How well do first-principles methods describe Heusler Co2TiSn (Fm-3m)?

Lattice constant a: calculated: HSE06+D3 5.986 Å; optB88-vdW 6.076 Å; HSE06 hybrid DFT 6.091 Å; BEEF-vdW 6.111 Å; r2SCAN0 6.106 Å; rev-vdW-DF2 6.048 Å; DFT (PBE) 6.089 Å; r2SCANh 6.066 Å; DFT-LDA 5.938 Å; B3LYP 6.142 Å; PBE0 6.084 Å; r2SCAN meta-GGA 6.057 Å; DFT (PBEsol) 6.005 Å; revPBE 6.128 Å | measured: 6.066 Å (L2_1 Heusler, 300 K); 6.072 Å (295 K, X-ray powder diffraction); 6.077 Å
Volume: calculated: PBE+D3 13.62 Å³/atom; DFT (PBEsol) 13.53 Å³/atom; HSE06 hybrid DFT 14.13 Å³/atom; PET-OMat-S (machine-learned potential) 14.08 Å³/atom; revPBE+D3 13.42 Å³/atom; r2SCAN meta-GGA 13.88 Å³/atom; DFT (PBE) 14.11 Å³/atom; vdW-DF-cx 13.61 Å³/atom; vdW-DF-C09 13.67 Å³/atom; DFT-LDA 13.1 Å³/atom; r2SCAN+D3 13.66 Å³/atom; r2SCANh 13.95 Å³/atom; PBE0 14.07 Å³/atom; optB86b-vdW 13.79 Å³/atom | measured: 14.02 Å³/atom (diffraction)